Computed values

Q: What does MACE-MPA-0 (machine-learned potential) give for trigonal GaAlNP [P3m1] (remark: without LO-TO splitting)?
A: The maximum zone-center phonon frequency (no LO-TO splitting) is 516 cm^-1.

Task: estimate the PBEsol result for cubic Rb₂PdF₆ [Fm-3m] (remark: without LO-TO splitting).
Answer: maximum zone-center phonon frequency (no LO-TO splitting) 590 cm^-1

Q: What does LDA give for trigonal Mg₂Cd₂Se₃Te [P3m1] (remark: without LO-TO splitting)?
A: The maximum zone-center phonon frequency (no LO-TO splitting) is 317 cm^-1.

Task: estimate the LDA result for CaF2 [Fm-3m] (-0.5% biaxial strain in the (111) plane) (remark: without LO-TO splitting).
Answer: maximum zone-center phonon frequency (no LO-TO splitting) 342 cm^-1
When unstrained CaF2 (fluorite, Fm-3m) is measured, the highest zone-centre phonon is 320 cm⁻¹ (Raman spectroscopy).

Task: estimate the SevenNet-0 (machine-learned potential) result for tetragonal Ba₃ZrHf₂O₉ [P4/mmm] (remark: without LO-TO splitting).
Answer: maximum zone-center phonon frequency (no LO-TO splitting) 717 cm^-1

Q: What does PET-OMAD-S (machine-learned potential) give for orthorhombic ZrWC [Ima2] (remark: without LO-TO splitting)?
A: The maximum zone-center phonon frequency (no LO-TO splitting) is 560 cm^-1.

Q: What does PBE give for CuPt-ordered In₂PAs (+1% equibiaxial strain in (0001)) (remark: without LO-TO splitting)?
A: The maximum zone-center phonon frequency (no LO-TO splitting) is 285 cm^-1.

Task: estimate the r2SCAN result for cubic thallous iodide [Fm-3m] (remark: without LO-TO splitting).
Answer: maximum zone-center phonon frequency (no LO-TO splitting) 49 cm^-1
In experiments on TlI (CsCl type, Pm-3m), the zone-centre TO phonon is 52 cm⁻¹.

Task: estimate the PBEsol result for delafossite copper indium oxide (remark: without LO-TO splitting).
Answer: maximum zone-center phonon frequency (no LO-TO splitting) 656 cm^-1
In experiments on it, the highest zone-centre phonon is 678 cm⁻¹ (3-layer polytype, powder, Raman).

Q: What does PBEsol give for NbMoN2 [P-6m2] (at 2.5 GPa) (remark: without LO-TO splitting)?
A: The maximum zone-center phonon frequency (no LO-TO splitting) is 591 cm^-1.

Task: estimate the PBEsol result for Ni2ZnGe [Fm-3m] (at 1.5 GPa) (remark: without LO-TO splitting).
Answer: maximum zone-center phonon frequency (no LO-TO splitting) 225 cm^-1

Task: estimate the MACE-MPA-0 (machine-learned potential) result for tetragonal MgLaLuS₄ [I4mm] (remark: without LO-TO splitting).
Answer: maximum zone-center phonon frequency (no LO-TO splitting) 516 cm^-1

Task: estimate the PBE result for PbSb2O6-type strontium metaantimonate [P-31m] (remark: without LO-TO splitting).
Answer: maximum zone-center phonon frequency (no LO-TO splitting) 629 cm^-1

Q: What does PET-OMat-S (machine-learned potential) give for Fe3Pt2Pd3 [P-4m2] (remark: without LO-TO splitting)?
A: The maximum zone-center phonon frequency (no LO-TO splitting) is 206 cm^-1.

Task: estimate the r2SCAN result for rutile HfO2 [P42/mnm] (remark: without LO-TO splitting).
Answer: maximum zone-center phonon frequency (no LO-TO splitting) 813 cm^-1
In experiments on HfO2 (monoclinic, P21/c), the highest zone-centre phonon is 774 cm⁻¹ (highest Raman-active mode, Raman spectroscopy).

Q: What does MACE-MPA-0 (machine-learned potential) give for orthorhombic In₂GaPAs₂ [Imm2] ((100)-plane biaxial strain: +1.5%, cell clamped out of plane) (remark: without LO-TO splitting)?
A: The maximum zone-center phonon frequency (no LO-TO splitting) is 297 cm^-1.

Task: estimate the LDA result for tetragonal SnPbSi₆ [P-42m] (remark: without LO-TO splitting).
Answer: maximum zone-center phonon frequency (no LO-TO splitting) 455 cm^-1

Task: estimate the Tersoff (force field) result for trigonal SiGe [P3m1] (pressure: 2 GPa) (remark: without LO-TO splitting).
Answer: maximum zone-center phonon frequency (no LO-TO splitting) 523 cm^-1
Experimentally, Si0.5Ge0.5 (diamond-type random alloy, Fd-3m) has a highest zone-centre phonon of 490 cm⁻¹ (film, 300 K, Raman scattering).

Q: What does MACE-MPA-0+D3(BJ) (machine-learned potential) give for an isolated sheet of Sc₂Se₂Te (isotropic in-plane strain of +1.2%) (remark: without LO-TO splitting)?
A: The maximum zone-center phonon frequency (no LO-TO splitting) is 276 cm^-1.

Task: estimate the PET-OMat-S (machine-learned potential) result for orthorhombic Ca₃Y₃Sn₂ [Pmmm] (remark: without LO-TO splitting).
Answer: maximum zone-center phonon frequency (no LO-TO splitting) 217 cm^-1

Task: estimate the SevenNet-l3i5 (machine-learned potential) result for CsPbCl₂Br perovskite [P4/mmm] (uniaxial [100] strain of -2%) (remark: without LO-TO splitting).
Answer: maximum zone-center phonon frequency (no LO-TO splitting) 131 cm^-1

Task: estimate the MACE-MPA-0 (machine-learned potential) result for rhombohedral Cd₂Hg₃S₃Se₂ [R3m] (remark: without LO-TO splitting).
Answer: maximum zone-center phonon frequency (no LO-TO splitting) 255 cm^-1

Q: What does PBE give for trigonal Al₂PAs [P3m1] (remark: without LO-TO splitting)?
A: The maximum zone-center phonon frequency (no LO-TO splitting) is 404 cm^-1.

Q: What does EAM (force field) give for tetragonal Fe₃PtNi₄ [P4/mmm] (remark: without LO-TO splitting)?
A: The maximum zone-center phonon frequency (no LO-TO splitting) is 302 cm^-1.